How well do first-principles methods describe PbZrS3 (Pnma)?

Volume. Calculations give 24.63 Å³/atom with r2SCAN meta-GGA, 22.7 Å³/atom with DFT (PBEsol), 21.41 Å³/atom with PET-OMAD-S+D3(BJ) (machine-learned potential), 23.2 Å³/atom with r2SCAN+rVV10, 23.16 Å³/atom with PET-OMAD-S (machine-learned potential), 25.17 Å³/atom with DFT (PBE), 24.68 Å³/atom with PET-MAD-S 1.6 (machine-learned potential), 22.49 Å³/atom with HSE06+D3, 25.08 Å³/atom with PET-OMat-S (machine-learned potential) and 22.24 Å³/atom with DFT-LDA. Experiment gives 23.63 Å³/atom (diffraction).